Computed values

Formula; Symmetry; Case; Method; Remark; Result; measured
MgCdSi₂As₄; I4̄, #82; -; r²SCAN; -; average electron effective mass 0.23 mₑ; -
Cs2KAc3Te6; C2/m; -; PBEsol; -; ε(0) 13; -
NiNbP2; P63/mmc; on the lattice of NiMoP2; r²SCAN; -; "phonon resistivity ρph perpendicular to c at T = 300 K 19.90 uOhm cm; phonon contribution to the c-axis resistivity at 300 K 8.738 uOhm cm; electron-phonon coupling constant λ 0.301; mean free path le of conduction electrons at 300 K 10.32 nm"; -
SnO2; I-4; -; LDA; -; calculated lowest direct band-gap energy E_dir 2.299 eV; SnO2 (P42/mnm): band gap 3.5 eV (n-type electrode)
La-Cu-Zn compound La₂CuZn; R3m, #160; -; HSE06+D3(BJ); doubtful: it relaxed to a cell whose proportions differ from the given one's by over 8%; calculated Eg 0.0 eV; -
CdGaAsSe; R3m, #160; -; MACE-MPA-0 (machine-learned potential); -; "elastic constant C44 18.52 GPa; Poisson's ratio from the Hill-averaged bulk and shear moduli 0.322; vL (polycrystal) 3.797 km/s; transverse wave speed cT in a polycrystalline solid 1.948 km/s; ΘD (elastic) 217.2 K"; -
magnesium niobium sulfide MgNb₂S₆; C2/m, #12; -; PBEsol; -; "transverse wave speed cT in a polycrystalline solid 1.968 km/s; ΘD (elastic) 223.9 K"; -
NbW3; P4/mmm; -; HISS; -; average volume per atom 16 Å³ per atom; -
Cs-K-Be-Bi compound CsK₃BeBi₂; R3m, #160; -; PET-OMat-S (machine-learned potential); -; average volume per atom 46 Å³ per atom; -
nickel(II) telluride; R3m, #160; -; HSEsol; -; density of states N(E) averaged over approximately EF ± 0.2 eV 0.335 states/eV per atom; -
palladium nickel oxide PdNiO₂; R3̄m, #166; -; PBEsol; without LO-TO splitting; ω_max(Γ) 624 1/cm; -
lithium lanthanum bismuth telluride Li₂LaBiTe₄; P2/m, #10; -; PBEsol; -; calculated Eg 1.1 eV; -
silver calcium yttrium fluoride AgCaYF₆; P3, #143; -; r²SCAN; -; ΔEf -3.7 eV atom⁻¹; -
CdHgZn2Se4; P-42m; +4.5% shear strain between [110] and [001]; DD-r2SCANH; -; calculated Eg 1.5 eV; -
wurtzite cadmium sulfide; -; -1.5% uniaxial deformation along [11̄00], cell otherwise fixed; r²SCAN; -; calculated lowest direct band-gap energy E_dir 1.616 eV; unstrained CdS (P63mc): band gap 2.42 eV
hafnium gallium nitride Hf₂GaN; R3m, #160; under an applied pressure of 10 GPa; PBEsol; -; ρ(300 K) 19 uOhm cm; -